- TiLaGe₂ (space group Cmcm, No. 63): LDA calculated E_g 0.0 eV
- SnGeTe2 (space group Cm), (010) surface, 8.6 Å film: HSE06@PBE calculated E_g 1.1 eV
- Al10InGaN12 (space group C2/m): PW91 calculated E_g 3.5 eV
- ordered Ba₀.₅Sr₀.₅Cl₂ (space group P4/mmm, No. 123), (101) surface plane, thickness t = 16.3 Å: GGA-PBE calculated E_g 5.2 eV
- GaS (space group R3̄m, No. 166), 2D slab, 2-layer: vdW-DF calculated E_g 2.3 eV; vs expt.: GaS (3-layer polytype, R-3m): band gap 2.55 eV (film, room-temperature photoluminescence)
- 1T-HfS2 (space group P-3m1): LDA calculated E_g 0.7 eV; vs expt.: band gap 2.01 eV (CdI2-type layered hexagonal, single crystal, 300 K, optical absorption)
- ordered Ta₀.₅Nb₀.₅N (space group P6̄m2, No. 187), (112̄0) surface plane, thickness t = 10.3 Å: GGA-PBE calculated E_g 0.0 eV
- W₂TaTi (space group Cmm2, No. 35): r²SCAN calculated E_g 0.0 eV
- KI (space group Pm-3m), (110) surface, 6.1 Å film: HSEsol calculated E_g 4.1 eV; vs expt.: bulk KI (phase not stated): band gap 6.31 eV (10 K)
- Cd₄SO₃ (space group P4̄3m, No. 215): PBE+D3(BJ) calculated E_g 0.0 eV
- ordered Ba₀.₅Sr₀.₅Hf₀.₅Ti₀.₅O₃ (space group Pmmm, No. 47): GGA-PBE calculated E_g 2.3 eV
- NiCoGeSi₃ (space group R3m, No. 160), (112̄0) surface plane, thickness t = 5.8 Å: r2SCAN+SOC calculated E_g 0.0 eV